Simulation summary

Crystal, Symmetry, Case, measured, Theory, Remark, Net magnetic moment [μB per atom]
CuCrO2, R-3m, -, -, WC, not the ground state, 0.75
CuIn2SnO6, P-6m2, -, -, DFT (r2SCAN), -, 0.12
CoGe, R-3m, "+1% biaxial strain in the (11-20) plane, other dimensions held", -, DFT (PBEsol), -, 0.14
IrCo2Ga3, P4/mmm, external pressure of 3 GPa, -, DFT (PBE), -, 0.10
Sr2TiVO6, P4/mmm, -, -, DFT (PBEsol), -, 0.06
B2 HfCo, Pm-3m, -, -, DFT (r2SCAN), -, 0.49
Ba3V2AlO9, Cm, -, -, DFT (r2SCAN), -, 0.07
orthorhombic yttrium orthochromite, -, -, -, PBE0, not the ground state, 0.60
TiVHfS6, -, 2D slab, -, revPBE, -, 0.12
MnSb, P63/mmc, at 7.5 GPa, MnSb (P63/mmc) at ambient pressure: net moment 1.8 μB/atom, DFT (LDA), doubtful, 0.99
W2VS5Se, -, 2D slab, -, DFT (LDA), -, 0.00
PdFe, Pm-3m, lattice parameters set to CoFe values, "unstrained Fe0.5Pd0.5 (alloy, Fm-3m): saturation moment per atom 1.604 μB", AM05, -, 1.58